Computed values

Formula & Symmetry & Case & Functional & Remark & Result & measured \\
\hline
Zn$_{2}$Ti$_{3}$TaSi$_{2}$ & C2/m & - & optB88-vdW & doubtful: it includes the strain energy of another functional's geometry & energy relative to the Fmm2 order -10.38 meV/atom & - \\
BeHgZn2S4 & P3m1 & - & PBE & - & lowest optical phonon at the zone centre (negative if imaginary) 33.96 cm⁻¹ & - \\
Al5PSb4 & R3m & - & PET-OMAD-S (machine-learned potential) & - & volume 27.2 Å³/atom & - \\
Ti$_{2}$SO & Imm2 & [100] axis strained uniaxially by -1% & PBEsol & - & longest distance from O to its first shell of neighbours 2.183 Å; mean transverse strain 0.291 % & - \\
Sn4Se5S3 & Cm & - & LAK & doubtful: it includes the strain energy of another functional's geometry & formation energy -0.39 eV/atom & - \\
Ge$_{3}$Sn & P-3m1 & - & GFN1-xTB (tight binding) & - & volume 26.2 Å³/atom & - \\
AlGa$_{2}$Sb$_{3}$ & Cm & - & WC & - & volume 29.3 Å³/atom & - \\
2H-tungsten ditelluride & - & [1-100] axis strained uniaxially by +0.75% & rVV10 & - & energy relative to the unstrained cell 0.513 meV/atom; uniaxial stress, positive in tension 0.829 GPa & - \\
Sn$_{3}$HfO$_{8}$ & Pmmm & - & PBEsol & - & formation energy -2.05 eV/atom & - \\
Ge$_{2}$SiN$_{4}$ & Pm & +1.2% [001]/[010] shear strain & PBEsol & - & energy relative to the unstrained cell 0.376 meV/atom; shear stress 0.859 GPa & - \\
Al$_{2}$Sc$_{3}$N$_{5}$ & R-3m & - & PBEsol & - & volume 10.0 Å³/atom & - \\
rhombohedral nickel subsulfide & - & - & PBEsol & - & density of states within about 0.2 eV of the Fermi level 0.385 states/eV per atom & - \\
CSi$_{2}$O$_{6}$ & C222 & - & LDA & - & density 2.640 g/cm³; mean distance to the nearest neighbour 1.475 Å; lattice constant a 4.868 Å; lattice constant b 8.093 Å; lattice constant c 5.242 Å; mean distance from the C site to its 4 nearest neighbours 1.366 Å & - \\
fluorite-type tin dioxide & - & - & PBEsol & doubtful & volume 11.0 Å³/atom & SnO2 (P42/mnm): volume = 11.91 Å³/atom (diffraction) \\
Ta5NbC3 & Cm & -2% biaxial strain in the (100) plane & optB88-vdW & - & density of states within about 0.2 eV of the Fermi level 0.250 states/eV per atom & - \\
PbNbSr$_{2}$O$_{6}$ & P4/mmm & - & PBEsol & - & density of states within about 0.2 eV of the Fermi level 0.085 states/eV per atom & - \\
PdCoSi$_{2}$ & P2$_{1}$ & - & PET-OMat-S (machine-learned potential) & - & volume 12.6 Å³/atom & - \\
AuBr & P42/ncm & - & GW (G₀W₀@PBE) & - & calculated smallest direct gap 2.546 eV & - \\
HZO & P-4m2 & [110] axis strained uniaxially by +1.6% & MACE-MPA-0 (machine-learned potential) & - & volume 11.7 Å³/atom & - \\
thortveitite-type magnesium pyroarsenate & - & +1.5% isotropic strain within the (010) plane & PBE0@PBE & - & calculated smallest direct gap 5.752 eV & - \\
ZrSi$_{3}$C$_{2}$Ge$_{2}$ & R3m & P = 4 GPa & PET-OMat-S (machine-learned potential) & - & volume 14.7 Å³/atom & - \\
WCu$_{2}$S$_{2}$Se$_{2}$ & P2 & [010] axis strained uniaxially by +3% & rev-vdW-DF2 & doubtful & uniaxial stress, positive in tension 2.700 GPa & - \\
InAlN2 & Pm & - & PBE & - & hole mass (harmonic mean over directions) 0.750 m_e & - \\
PtHfS$_{4}$ & P2/m & (100) biaxial strain, ε$_{∥}$ = +2%, ε$_{⊥}$ = 0 & PBE+D3(BJ) & - & energy relative to the unstrained cell 7.292 meV/atom; mean in-plane stress, positive in tension 3.045 GPa & - \\